According to PBE0, BSb (space group F-43m) (r²SCAN-relaxed geometry) has a calculated direct gap Eg^dir of 4.13 eV.
At the HSE06+D3 level, rock-salt LaN (space group Fm-3m) shows a calculated direct gap Eg^dir of 0.52 eV.
According to vdW-DF2, cubic CsSnCl3 (space group Pm-3m) has a formation enthalpy of -1.73 eV per atom.
According to PBE, ZB InP has a formation enthalpy of -0.24 eV per atom. Experiment gives it a formation enthalpy of -75 kJ/mol (298 K, thermochemical tables).